compound	space group	method	remark	calculated bandgap [eV]	lab value
Zn₂SnPbSb₄	I-4	HISS	doubtful	0.3	-
ordered MoSe₁.₅Te₀.₅	P-6m2	rVV10	-	0.6	MoSe1.5Te0.5 (alloy, P63/mmc): optical gap = 1.42 eV (1 layer, photoluminescence peak)
inverse spinel magnesium orthostannate	Imma	HSE06	-	4.5	-
arsenopyrite-type RuSbS	-	r²SCAN	-	1.1	-